orthorhombic calcium trisulfide (CaS3) (space group Pmm2, orthorhombic), P = 2 GPa by PBEsol (remark: doubtful: the k-mesh, or the interpolation on it, may be too coarse) → volume 20.1 Å³ per atom
W3MoSe8 (space group Pmm2), +3% uniaxial strain along [010] by PET-OMat-S+D3(BJ) (machine-learned potential) → volume 20.5 Å³ per atom
orthorhombic InCuSSe (space group Pmm2, orthorhombic) by r2SCAN → volume 22.8 Å³ per atom
zinc-blende ZnS (space group F-43m) by PET-OMAD-S (machine-learned potential) → volume 19.2 Å³ per atom [expt.: volume 19.84 Å³/atom (diffraction)]
1T'-molybdenum ditelluride by LDA → volume 24.8 Å³ per atom [expt.: MoTe2 (P63/mmc): volume 24.96 Å³/atom (diffraction)]
monoclinic ordered In0.4Ga0.4Al0.2P (space group Cm, monoclinic), -2% (010) biaxial strain by PBEsol → volume 21.5 Å³ per atom
germanium (Ge) by PBE → volume 23.8 Å³ per atom [expt.: volume 22.63 Å³/atom (diffraction)]
rhombohedral HfCrC2 (space group R-3m, rhombohedral) by PBE (remark: doubtful) → volume 10.4 Å³ per atom